L12 FePt3: calculated and measured properties

Lattice constant a
- calculated, DFT (LDA): 3.822 Å
- calculated, vdW-DF-cx: 3.864 Å
- calculated, DFT-HSE06: 3.892 Å
- calculated, r²SCAN+D4: 3.874 Å
- calculated, r²SCAN0: 3.879 Å
- calculated, B3LYP: 3.954 Å
- calculated, DFT-PBE: 3.905 Å
- calculated, PBE0: 3.893 Å
- calculated, revPBE+D3: 3.847 Å
- calculated, LAK: 3.949 Å
- calculated, revPBE: 3.924 Å
- calculated, DFT-PBEsol: 3.855 Å
- calculated, DFT-r2SCAN: 3.889 Å
- calculated, BEEF-vdW: 3.933 Å
- lab: 3.858 Å (AuCu3 I type (L1_2))

Density
- calculated, DFT-PBE: 17.88 g/cm³
- calculated, DFT-r2SCAN: 18.17 g/cm³
- calculated, DFT-PBEsol: 18.59 g/cm³
- lab: 18.41 g/cm³ (isoferroplatinum, calculated from X-ray cell)
- lab: 18.42 g/cm³ (isoferroplatinum, calculated from X-ray cell)

Volume
- calculated, r²SCAN+D4: 14.54 Å³/atom
- calculated, PW91: 15.03 Å³/atom
- calculated, MS2: 14.3 Å³/atom
- calculated, B3LYP: 15.46 Å³/atom
- calculated, rev-vdW-DF2: 14.68 Å³/atom
- calculated, BEEF-vdW: 15.21 Å³/atom
- calculated, RPBE: 15.19 Å³/atom
- calculated, CHGNet 0.3.0 (machine-learned potential): 14.75 Å³/atom
- calculated, DFT (LDA): 13.96 Å³/atom
- calculated, PBE0: 14.75 Å³/atom
- calculated, DFT-PBEsol: 14.32 Å³/atom
- calculated, r²SCAN+D3: 14.46 Å³/atom
- calculated, DFT-HSE06: 14.74 Å³/atom
- calculated, DFT-PBE: 14.89 Å³/atom
- lab: 14.42 Å³/atom (diffraction)